DFT results

[DFT (PBEsol)] Ir6GeAs (space group R-3m): atomic volume = 14.7 Å3/atom
[rev-vdW-DF2] monoclinic Ge₄SSe₂Te (space group No. 6), under uniaxial strain of -3% in the [010] direction: atomic volume = 24.2 Å3/atom
[PBE+D3] CsCl-type LiHg (space group Pm-3m): atomic volume = 17.7 Å3/atom; vs expt.: volume = 17.76 Å³/atom (diffraction)
[PET-OMat-S (machine-learned potential)] Ag3Cu3Sn2 (space group Pm): atomic volume = 17.0 Å3/atom
[DFT (r2SCAN)] tetragonal NbZrPb₂O₆ (space group No. 99): atomic volume = 14.2 Å3/atom
[DFT (PBE)] tetragonal Bi₂MnSr (space group No. 129): atomic volume = 31.4 Å3/atom; vs expt.: Bi2MnSr (I4/mmm): volume = 30.32 Å³/atom (diffraction)
[SevenNet-0 (machine-learned potential)] La2YAlO6 (space group C2/m): atomic volume = 13.4 Å3/atom
[PBE+D3] orthorhombic bismuth selenobromide (BiSeBr) (space group No. 62) (remark: doubtful: it relaxed to a cell whose proportions differ from the given one's by over 8%): atomic volume = 30.7 Å3/atom